Computed values

Within HSE06 hybrid DFT, orthorhombic Cd1 Cs2 La2 S6 Zn1 [Amm2] is found to have a theoretical minimum direct band gap of 3.694 eV.
Within r2SCAN meta-GGA, Al2Se3 [I41md] is found to have an ε(0) of 7.
Ag2PbI4 [C2/m] was studied in PET-MAD-S 1.6 (machine-learned potential), where its average volume per atom equals 39 Å³/atom.
Tl2LiAgThO4 [Cm] was studied in PBEsol0+SOC, where its average volume per atom equals 19 Å³/atom.
tetragonal ordered Nb0.2Ta0.8 [I4/mmm] was studied in SevenNet-0 (machine-learned potential) (remark: without LO-TO splitting), where its highest phonon wavenumber at q = 0 (without LO–TO splitting) equals 136 cm⁻¹.
Within DFT-LDA, rhombohedral ordered Ge0.75Si0.25 [R3m] (+1% biaxial strain in the (0001) plane) is found to have an energy difference ΔE with respect to the unstrained lattice of 2.438 meV atom⁻¹ and an avg. in-plane stress (+ = tension) of 1.740 GPa.
Within DSH, cubic Ir1 Sb1 Ti1 [F-43m] (on the lattice of TiIrBi) is found to have a theoretical minimum direct band gap of 1.968 eV. As measured, unstrained Ir1 Sb1 Ti1 (F-43m) has a smallest direct gap of 2.4 eV (powder, diffuse reflectance).
Within GGA-PBEsol, trigonal Mg1 O6 Sn1 Te1 [P312] is found to have a theoretical minimum direct band gap of 2.220 eV.
Within PET-OMat-S (machine-learned potential), orthorhombic B2 In1 Mn2 [Cmmm] is found to have a wavenumber of the lowest-lying optical phonon at the Brillouin zone centre (negative if imaginary) of 94.34 cm⁻¹.
tetragonal Co4 Ge1 Mn3 [I4/mmm] (-0.8% biaxial strain in the (100) plane) was studied in HSE06 hybrid DFT (remark: doubtful), where its energy difference ΔE with respect to the unstrained lattice equals 1.110 meV atom⁻¹ and its avg. in-plane stress (+ = tension) equals -1.903 GPa.
Within r2SCAN meta-GGA, orthorhombic C1 Hf1 Zr1 [Pmn2_1] is found to have a N(E) within ~0.2 eV of EF of 0.584 states/eV per atom, a Drude plasma energy ħω_p averaged over directions of 3.976 eV and an orientationally averaged ρλ figure of merit of 13.77 10⁻¹⁶ Ω m².
Hf3Ru6InGa2 [Immm] was studied in GGA-PBEsol, where its average volume per atom equals 15 Å³/atom.
trigonal In2 N1 P1 [P3m1] (-0.75% biaxial strain in the (0001) plane) was studied in SevenNet-0+D3(BJ) (machine-learned potential), where its energy difference ΔE with respect to the unstrained lattice equals 0.889 meV atom⁻¹ and its avg. in-plane stress (+ = tension) equals -0.942 GPa.
tetragonal Sn3 Zn1 [I4/mmm] was studied in HSE06 hybrid DFT (remark: doubtful: it relaxed to a cell whose proportions differ from the given one's by over 8%), where its theoretical electronic band gap equals 0.0 eV.
orthorhombic Ca3 Lu1 Rh6 Y2 [Cmmm] was studied in HSE06 hybrid DFT, where its formation enthalpy equals -0.8 eV atom⁻¹.
Within SG4, orthorhombic Ga1 Mg1 Ru1 [Pmmm] (+2.4% biaxial strain in the (100) plane) is found to have a N(E) within ~0.2 eV of EF of 0.698 states/eV per atom, an average Fermi velocity of 4.094 10⁵ m/s, an energy difference ΔE with respect to the unstrained lattice of 8.180 meV atom⁻¹ and an avg. in-plane stress (+ = tension) of 2.911 GPa.
Within PET-OMat-S (machine-learned potential), tetragonal Al1 Ga2 P1 Sb2 [I-4m2] is found to have an average volume per atom of 21 Å³/atom.
Within PET-OMat-S (machine-learned potential), tetragonal Cd1 Pb1 Sb4 Sn2 [I-4] is found to have a wavenumber of the lowest-lying optical phonon at the Brillouin zone centre (negative if imaginary) of 19.71 cm⁻¹.
Within GGA-PBEsol, monoclinic Al1 Cu1 S1 Se1 [Pm] is found to have an average volume per atom of 24 Å³/atom.
Within vdW-DF2, rhombohedral Al1 N1 Zr2 [R3m] is found to have a N(E) within ~0.2 eV of EF of 0.461 states/eV per atom and an average Fermi velocity of 3.955 10⁵ m/s.
Within TPSS, cubic Al1 Cu1 Ir1 Nb1 [F-43m] (on the lattice of NbCoCuAl) is found to have a N(E) within ~0.2 eV of EF of 0.281 states/eV per atom and an average Fermi velocity of 1.948 10⁵ m/s.
In2Al5As4P3 [R3m] (+1% biaxial strain in the (0001) plane) was studied in GGA-PBEsol, where its energy difference ΔE with respect to the unstrained lattice equals 2.188 meV atom⁻¹ and its avg. in-plane stress (+ = tension) equals 1.493 GPa.
trigonal As2 Li2 Rb1 Sc1 [P-3m1] was studied in AM05, where its theoretical minimum direct band gap equals 0.912 eV.
hexagonal C1 Sc1 Sn1 Zr1 [P-6m2] was studied in BEEF-vdW, where its formation enthalpy equals -0.8 eV atom⁻¹.